Computed values

DFT (r2SCAN) run on Sr2Al2SiO7 (P21) finished: magnetization M = 0.00 Bohr magnetons per atom
hybrid DFT (HSE06) run on tetragonal CuNaO (I4/mmm) finished: volume = 15.3 Å³ per atom [experimental value: volume 15.27 Å³/atom (diffraction)]
DFT (r2SCAN) run on Zr3V(P2O7)4 (P1) (remark: the magnetic order is undecided) finished: maximum local magnetic moment = 0.79 μ_B, saturation magnetic polarisation Js = 0.02 T, energy change from FM to the most stable non-FM ordering = 0.0 meV per magnetic atom
r2SCAN+rVV10 run on KLaCuTe4 (P4/nmm) finished: volume = 29.9 Å³ per atom
r2SCAN+rVV10 run on beta-GaLiO₂ finished: magnetization M = 0.00 Bohr magnetons per atom
DFT (r2SCAN) run on CuMgInTe3 (Cm) finished: bulk modulus K = 44 GPa
r2SCAN+U run on tetragonal NiBi₂O₆ (P4₂/mnm) finished: surface oxygen vacancy formation energy = -0.16 eV
HSE06, as a correction to r2SCAN+rVV10 run on monoclinic Al₂GaP₃ (Cc), (010) facet finished: HSE06 depth of the valence band maximum below the vacuum level = 6.04 eV, HSE06 electron affinity = 3.76 eV
hybrid DFT (HSE06) run on monoclinic IrSnSe (P2₁/c) finished: calculated direct band gap = 1.39 eV, calculated E_gap with SO coupling = 0.93 eV
DFT (r2SCAN) run on orthorhombic IrLa (Cmcm) finished: mass density = 11.46 g cm⁻³, energy above the convex hull of competing phases = 61 meV/atom, cohesive energy Ec = 6.27 eV per atom, total DOS at the Fermi energy = 0.20 per eV per atom
r2SCAN, from the elastic constants run on zircon VScO₄ finished: polycrystalline longitudinal sound velocity = 7.76 km/s, vt (polycrystal) = 3.54 km/s, Debye characteristic temperature from elastic data = 507 K
DFT (r2SCAN) run on CrFe11Si4 (P4mm) finished: calculated VBM–CBM gap = 0.00 eV
DFT (PBEsol) run on tetragonal CoNb₄Si (P4/mcc), (110) facet, spin polarisation off finished: surface energy = 2.83 J/m2
r2SCAN+rVV10 run on monoclinic HgAg₂GeTe₂Se₂ (C2) finished: calculated direct band gap = 0.20 eV
DFT (r2SCAN) run on tetragonal BeCu₂GeTe₄ (I4̄) finished: mass density = 5.83 g cm⁻³, energy above the convex hull of competing phases = 9 meV/atom, cohesive energy Ec = 3.27 eV per atom
the study of a defect (r2SCAN, against HSE06's band edges) run on tetragonal SnHgCu₂Te₄ (I4̄2m), zinc at an interstitial site finished: defect formation energy at mid-gap under the most favorable growth conditions = 1.63 eV, ΔEf of the interstitial (EF at mid-gap, μ of the pure element) = 0.79 eV
r2SCAN+rVV10 run on Ba2Mg17 (R-3m) finished: magnetization M = 0.00 Bohr magnetons per atom
G0W0@r2SCAN, before the exciton run on cubic ZnMg₃S₄ (P4̄3m) finished: calculated G₀W₀ quasiparticle gap (excitonic effects neglected) = 5.00 eV
r2SCAN+D4 run on hexagonal GeSb₂Te₄ finished: exfoliation energy (E_exf) = 16.4 meV Å⁻², exfoliation energy per unit area without the van der Waals term = 5.27 meV Å⁻²
DFT (r2SCAN) run on monoclinic ZnSiAsP (Cc) finished: mass density = 4.12 g cm⁻³, energy above the convex hull of competing phases = 4 meV/atom
HSEsol run on zinc-blende HgSe (F-43m) finished: ΔEf = -0.32 eV per atom [experimental value: formation enthalpy -58 kJ/mol, or -0.301 eV/atom (α, 298 K, average of high-temperature measurements, third law vapour pressure)]
RPBE run on orthorhombic Al₁₂FeMn (Amm2), (111) facet (remark: on the first side of (111), next to Al) finished: final-state energy EFS for N₂ dissociation (adjacent fragments, RPBE) = -1.26 eV
DFT (r2SCAN) run on SnHf₂C MAX phase, face: (1 0 0), rich: C finished: E_surf of the energetically preferred (100) termination in the C-rich limit = 1.66 J/m2
r2SCAN+rVV10 run on double perovskite MgCa₂TeO₆, (100) facet finished: surface energy = 1.63 J/m2
DFT (r2SCAN) run on eta-Ta₂N₃, single helium impurity atom finished: E_sol(He_N) = 2.03 eV, heat of solution of helium on the nitrogen sublattice at the solubility limit = 2.03 eV, relaxation volume of He on the N site = 4.8 Å^3
DFT (r2SCAN) run on hexagonal Re₃Zr₄ (P6/mmm) finished: shear modulus G = 57 GPa, Young's modulus (Y) = 155 GPa
DFT (r2SCAN) run on HfTaMn (I4mm) finished: shear modulus G = 80 GPa, Young's modulus (Y) = 209 GPa
r2SCAN+rVV10 run on orthorhombic CuK₂Sb (Cmcm), (310) facet finished: surface energy = 0.35 J/m2
derived from HSE06, and from the study of doping limits (r2SCAN, against HSE06's band edges) run on tetragonal Hg₂CuBSe₄ (I4̄) finished: energy span from the hole-doping limit to the electron-doping limit = 0.49 eV
DFT (r2SCAN) run on tetragonal In₇Pt₂Zr (I4/mmm), (114) facet finished: WF = 4.19 eV
DFT (r2SCAN) run on orthorhombic PdBa₆ (Pnma), (210) facet finished: WF = 2.31 eV
r2SCAN+rVV10 run on tetragonal Tl₈Ba (I4/mmm), (203̄) facet finished: WF = 3.41 eV